At the PBE+D3(BJ) level, NbMo$_{3}$S$_{8}$ (P-6m2) shows a mean density of states in a window of roughly ±0.4 eV centred on E$_{F}$ of 0.189 states/eV per atom.
According to r²SCAN, LiZnC$_{12}$ (P6/mmm) (-1.6% biaxial strain in the (11-20) plane) has a mean density of states in a window of roughly ±0.4 eV centred on E$_{F}$ of 0.126 states/eV per atom.
According to LAK, Pb$_{3}$ZrNb$_{2}$O$_{9}$ (P4/mmm) (+2% biaxial strain in the (001) plane, other dimensions held) has a mean density of states in a window of roughly ±0.4 eV centred on E$_{F}$ of 0.312 states/eV per atom.
At the DFT-LDA level, Pb$_{3}$P$_{2}$As$_{4}$Cl$_{4}$ (P3m1) shows a mean density of states in a window of roughly ±0.4 eV centred on E$_{F}$ of 0.209 states/eV per atom.
At the GGA-PBEsol level, Cu$_{2}$SnS$_{3}$ (Cm) (+2% uniaxial strain along [100]) shows a mean density of states in a window of roughly ±0.4 eV centred on E$_{F}$ of 0.352 states/eV per atom, a total energy per atom referenced to zero strain of 1.313 meV per atom and a σ$_{uniaxial}$ (tensile > 0) of 1.075 GPa.
According to PBE+D3(BJ), Ga5Al5C6As2 (P3m1) has a mean density of states in a window of roughly ±0.4 eV centred on E$_{F}$ of 0.113 states/eV per atom.
According to DFT-LDA, W3Zr5Si6Ge2 (Pmm2) has a mean density of states in a window of roughly ±0.4 eV centred on E$_{F}$ of 0.493 states/eV per atom.
According to GGA-PBEsol, Fe$_{7}$Co$_{4}$Ni$_{3}$ (P4/mmm) (at 16 GPa) has a mean density of states in a window of roughly ±0.4 eV centred on E$_{F}$ of 1.068 states/eV per atom, a spin polarisation near the Fermi level of -62.89 % and a max. atomic spin moment m$_{s}$ of 2.622 μB.
According to DFT-LDA, SnSi7C5Ge3 (Pm) has a mean density of states in a window of roughly ±0.4 eV centred on E$_{F}$ of 0.202 states/eV per atom.
According to GGA-PBE, Ga7AsSb6 (R3m) (remark: doubtful) has a mean density of states in a window of roughly ±0.4 eV centred on E$_{F}$ of 0.049 states/eV per atom.
According to GGA-PBEsol, Hf$_{2}$TiNb$_{4}$N$_{7}$ (Imm2) (+3.38% shear strain between [100] and [001]) has a mean density of states in a window of roughly ±0.4 eV centred on E$_{F}$ of 0.414 states/eV per atom, a total energy per atom referenced to zero strain of 9.595 meV per atom and a tangential stress of 8.569 GPa.
At the GGA-PBEsol level, ordered Ba$_{0.75}$Sr$_{0.25}$Si$_{2}$ (Cmmm) (+1.6% biaxial strain in the (001) plane) shows a mean density of states in a window of roughly ±0.4 eV centred on E$_{F}$ of 0.503 states/eV per atom, a total energy per atom referenced to zero strain of 3.188 meV per atom and an average of the two in-plane principal stresses (tension taken as positive) of 1.172 GPa.
According to GFN1-xTB (tight binding), CaTi$_{2}$O$_{4}$ (Cmcm) (+1.6% uniaxial strain along [010], other dimensions held) has a mean density of states in a window of roughly ±0.4 eV centred on E$_{F}$ of 0.745 states/eV per atom, a total energy per atom referenced to zero strain of 2.282 meV per atom and a σ$_{uniaxial}$ (tensile > 0) of 5.296 GPa.
At the rev-vdW-DF2 level, TiMoTe$_{4}$ (C2/m) shows a mean density of states in a window of roughly ±0.4 eV centred on E$_{F}$ of 0.735 states/eV per atom.
According to r²SCAN, MnCo3 (P4/mmm) has a mean density of states in a window of roughly ±0.4 eV centred on E$_{F}$ of 1.022 states/eV per atom and a max. atomic spin moment m$_{s}$ of 2.884 μB. Measurements on Co0.75Mn0.25 (alloy, Fm-3m) find an ordered moment of 0.6 μB (for Co, average moment).
At the r²SCAN+rVV10 level, Ni8GeSi3 (Imm2) (at 8 GPa) shows a mean density of states in a window of roughly ±0.4 eV centred on E$_{F}$ of 0.469 states/eV per atom.